r2SCAN+rVV10 predicts that wz-AlN:Mg,Sn with 25% Mg and 25% Sn as percentages of all cation sites (stress-free, Al₂₄Mg₁₂Sn₁₂N₄₈ SQS supercell, one configuration) (remark: not checked against measurements) has a unit-cell edge length a of 3.262 angstrom and a c-axis lattice constant of 5.210 angstrom. r2SCAN gives the polar Pca2₁ phase of Hf₀.₅Zr₀.₅O₂ with 3.12 cat.% Te (stress-free, Zr₁₆Hf₁₅TeO₆₄ SQS supercell, one configuration) (remark: not checked against measurements) a unit-cell edge length a of 5.279 angstrom, a b of 5.060 angstrom and a c-axis lattice constant of 5.085 angstrom. PBEsol gives the polar Pca2₁ phase of HfO₂ with 6.25 cat.% Sc and 6.25 cat.% Nb (stress-free, Hf₂₈Sc₂Nb₂O₆₄ SQS supercell, one configuration) (remark: not checked against measurements) a unit-cell edge length a of 5.221 angstrom, a b of 5.005 angstrom and a c-axis lattice constant of 5.033 angstrom. r2SCAN+rVV10 gives ZrO₂ (Pca2₁) ((011) epitaxial film, in-plane biaxial strain -1%) (remark: not checked against measurements) a unit-cell edge length a of 5.218 angstrom, a b of 5.063 angstrom and a c-axis lattice constant of 5.077 angstrom. r2SCAN predicts that polar orthorhombic Hf₀.₅Zr₀.₅O₂ (space group 29) with cation-site Mg at 3.12% and compensating O vacancies on 1.56% of the O sublattice ((111) epitaxial film, +3% biaxial strain, alloy modeled by one Zr₁₆Hf₁₅MgO₆₃ SQS) (remark: not checked against measurements) has a unit-cell edge length a of 5.338 angstrom, a b of 5.117 angstrom and a c-axis lattice constant of 5.130 angstrom. r2SCAN+rVV10 gives wurtzite ZnO containing 75 at.% magnesium relative to total cations (stress-free, Mg₃₆Zn₁₂O₄₈ SQS supercell, one configuration) (remark: not checked against measurements) a unit-cell edge length a of 3.263 angstrom and a c-axis lattice constant of 5.083 angstrom. r2SCAN+rVV10 gives the (112̄0)-plane 180° domain wall of wz-Al₀.₈₇₅La₀.₁₂₅N (a-plane (armchair) inversion domain boundary, one random occupation of 240 lattice sites) a monodomain lattice parameter a of 3.211 angstrom and a lattice parameter c of a single domain of 5.134 angstrom. HSE06 gives wurtzite-type Al₀.₇₅Sc₀.₂₅N substituted with zinc on 12.5% of the cation sites and compensating nitrogen vacancies on 4.17% of the nitrogen sites (stress-free, Al₃₀Sc₁₂Zn₆N₄₆ SQS supercell, one configuration) (remark: not checked against measurements) a unit-cell edge length a of 3.262 angstrom and a c-axis lattice constant of 5.003 angstrom. r2SCAN predicts that Ru5Si3 (Pbam) (axes c < a < b) has a lattice parameter along the a axis of 5.233 angstrom, a lattice constant b of 9.785 angstrom and a c lattice constant of 4.020 angstrom. r2SCAN predicts that ZrPtGe (#62) (b is the shortest and c the longest lattice vector) has a lattice parameter along the a axis of 6.694 angstrom, a lattice constant b of 3.988 angstrom and a c lattice constant of 7.699 angstrom. In experiments on ZrPtGe (Pnma), a = 6.658, b = 3.975, c = 7.665 Å (powder XRD, on the paper's own axes). r2SCAN+rVV10 gives perovskite-phase NaTaO₃ (-2% biaxial strain in the (001) film plane, Pnma symmetry, axes of the pseudocubic cell with a ≤ b) (remark: not checked against measurements) a unit-cell edge length a of 3.790 angstrom, a lattice constant b of 3.790 angstrom, a c lattice parameter of 3.907 angstrom, a cell volume per formula unit of 56.12 Å3 and an avg. ∠M–X–M (X = anion linking MX₆ octahedra) of 153.1 degrees. PBEsol predicts that wurtzite ZnO with Mg on 50% of the cation sites ((0001) film at +2% biaxial strain, one quasi-random Zn24Mg24O48 cell) (remark: not checked against measurements) has a unit-cell edge length a of 3.320 angstrom and a c-axis lattice constant of 5.022 angstrom. LDA gives perovskite-phase CaZrO₃ (film orientation: (111), biaxial strain: -2%, SG: P21/c, axes: pseudocubic, a ≤ b ≤ c) (remark: not checked against measurements) a unit-cell edge length a of 3.897 angstrom, a lattice constant b of 3.950 angstrom, a c lattice parameter of 3.950 angstrom, a cell volume per formula unit of 60.74 Å3, an avg. ∠M–X–M (X = anion linking MX₆ octahedra) of 143.4 degrees and a maximum angular distortion of the unit cell from 90° of 2.2 degrees. r2SCAN+rVV10 gives the 180° domain wall on (11-20) in wurtzite Ga0.933Sc0.067N (the armchair inversion boundary, one random arrangement of 240 sites) a monodomain lattice parameter a of 3.199 angstrom and a lattice parameter c of a single domain of 5.189 angstrom. PBEsol predicts that wurtzite Al₀.₆₇Sc₀.₃₃N containing 8.33 at.% lanthanum relative to total cations ((0001) epitaxial film, -1% biaxial strain, alloy modeled by one Al₂₈Sc₁₆La₄N₄₈ SQS) (remark: not checked against measurements) has a unit-cell edge length a of 3.300 angstrom and a c-axis lattice constant of 5.136 angstrom. r2SCAN predicts that layered hexagonal (held flat) GaN with Lu on 16.7% of the cation sites (clamped to the wurtzite phase's (0001) plane at 0% biaxial strain, one quasi-random Ga40Lu8N48 cell) (remark: not checked against measurements) has a unit-cell edge length a of 3.272 angstrom and a c-axis lattice constant of 5.116 angstrom.